Calculated properties

[DFT-r2SCAN] PtTl4 (Im-3m), under 2 GPa: average DOS within approximately ±0.2 eV of the Fermi level = 0.586 states/eV per atom
[r²SCAN+D4] GaBNSb (P-6m2): average DOS within approximately ±0.2 eV of the Fermi level = 0.050 states/eV per atom
[DFT-PBE] Mn2ZnAl (P4/mmm): average DOS within approximately ±0.2 eV of the Fermi level = 0.681 states/eV per atom, mean Fermi velocity ⟨vF⟩ = 3.812 10⁵ m/s, electron spin polarization in an energy window around EF = -46.00 %, largest local spin magnetic moment μ_spin = 2.462 μB
[DFT-PBEsol] Al2Zn (I4/mcm), under 9 GPa: average DOS within approximately ±0.2 eV of the Fermi level = 0.322 states/eV per atom
[DFT-PBEsol] ThCr2Si2 (I4/mmm): average DOS within approximately ±0.2 eV of the Fermi level = 0.859 states/eV per atom, largest local spin magnetic moment μ_spin = 1.992 μB [experiment: ordered moment = 1.2 μB (for Cr, give or take 0.15, at 1.5 K, by neutron diffraction, on a powder)]
[revPBE] PdNi3Ge4 (Pm), uniaxially strained by -2.4% along [100]: average DOS within approximately ±0.2 eV of the Fermi level = 0.351 states/eV per atom, E_strained − E_unstrained = 3.518 meV per atom, σ (uniaxial, tension positive) = -2.673 GPa
[rev-vdW-DF2] VWN2 (Imm2), biaxial ε∥ = -2%, (010) plane: average DOS within approximately ±0.2 eV of the Fermi level = 0.468 states/eV per atom, mean Fermi velocity ⟨vF⟩ = 4.423 10⁵ m/s
[DFT (LDA)] FePt2Ni (P4/mmm), +2% uniaxial strain along [001]: average DOS within approximately ±0.2 eV of the Fermi level = 0.980 states/eV per atom, mean Fermi velocity ⟨vF⟩ = 3.183 10⁵ m/s, electron spin polarization in an energy window around EF = -53.89 %, largest local spin magnetic moment μ_spin = 2.979 μB
[DFT-r2SCAN] β-tin-type InSb, biaxial ε∥ = -0.5%, (001) plane: average DOS within approximately ±0.2 eV of the Fermi level = 0.381 states/eV per atom, mean Fermi velocity ⟨vF⟩ = 12.56 10⁵ m/s, E_strained − E_unstrained = 0.377 meV per atom, mean in-plane stress σ∥ (positive = tensile) = -0.533 GPa
[DFT-PBEsol] WMo2C3 (P-6m2), under 3 GPa: average DOS within approximately ±0.2 eV of the Fermi level = 0.190 states/eV per atom
[DFT-r2SCAN] HfW2N3 (I4/mmm) (remark: doubtful): average DOS within approximately ±0.2 eV of the Fermi level = 0.492 states/eV per atom
[DFT (LDA)] W3Ge2Si4 (Cm), under 8 GPa: average DOS within approximately ±0.2 eV of the Fermi level = 0.116 states/eV per atom
[DFT-PBEsol] TaAg (P4/nmm): average DOS within approximately ±0.2 eV of the Fermi level = 0.807 states/eV per atom, mean Fermi velocity ⟨vF⟩ = 4.197 10⁵ m/s
[DFT (LDA)] Sr2CrGeO6 (Fm-3m): average DOS within approximately ±0.2 eV of the Fermi level = 0.370 states/eV per atom, electron spin polarization in an energy window around EF = 100 %, largest local spin magnetic moment μ_spin = 1.879 μB
[optB88-vdW] ordered Si2Ge0.5Sn0.5C (Pm), biaxial ε∥ = +1.5%, (100) plane: average DOS within approximately ±0.2 eV of the Fermi level = 0.166 states/eV per atom, E_strained − E_unstrained = 4.867 meV per atom, mean in-plane stress σ∥ (positive = tensile) = 3.012 GPa
[DFT-PBEsol] Heusler LiAg2In: average DOS within approximately ±0.2 eV of the Fermi level = 0.270 states/eV per atom, mean Fermi velocity ⟨vF⟩ = 12.64 10⁵ m/s, Voigt–Reuss–Hill shear modulus = 20.55 GPa, aggregate Young's modulus Y (VRH) = 56.52 GPa, C11 = 82.94 GPa, C12 = 71.87 GPa
[RPBE] SnNbGe2 (P-4m2): average DOS within approximately ±0.2 eV of the Fermi level = 0.800 states/eV per atom, mean Fermi velocity ⟨vF⟩ = 3.335 10⁵ m/s, Voigt–Reuss–Hill shear modulus = 6.25 GPa, aggregate Young's modulus Y (VRH) = 18.03 GPa, C11 = 59.18 GPa, C12 = 47.33 GPa
[AM05] Pb3Si5 (Amm2): average DOS within approximately ±0.2 eV of the Fermi level = 0.285 states/eV per atom
[DFT (LDA)] NbAlN2 (P-3m1), biaxial ε∥ = +1.2%, (0001) plane: average DOS within approximately ±0.2 eV of the Fermi level = 0.269 states/eV per atom, E_strained − E_unstrained = 5.458 meV per atom, mean in-plane stress σ∥ (positive = tensile) = 7.744 GPa
[DFT-PBEsol] hcp Ru (P63/mmc), at 4 GPa: average DOS within approximately ±0.2 eV of the Fermi level = 0.752 states/eV per atom, mean Fermi velocity ⟨vF⟩ = 7.105 10⁵ m/s
[DFT-PBEsol] TaWMo6 (Pm), biaxial ε∥ = -1%, (001) plane: average DOS within approximately ±0.2 eV of the Fermi level = 0.551 states/eV per atom, E_strained − E_unstrained = 4.540 meV per atom, mean in-plane stress σ∥ (positive = tensile) = -4.471 GPa
[WC] PtSi (Pm-3m): average DOS within approximately ±0.2 eV of the Fermi level = 0.327 states/eV per atom, mean Fermi velocity ⟨vF⟩ = 9.775 10⁵ m/s
[DFT-r2SCAN] alpha-NiS (P63/mmc), P63/mmc before relaxation: average DOS within approximately ±0.2 eV of the Fermi level = 0.640 states/eV per atom, mean Fermi velocity ⟨vF⟩ = 3.402 10⁵ m/s, total-energy difference E − E_P-3m1 = 0.00 meV per atom
[WC] Rb (Im-3m): average DOS within approximately ±0.2 eV of the Fermi level = 0.896 states/eV per atom, mean Fermi velocity ⟨vF⟩ = 7.358 10⁵ m/s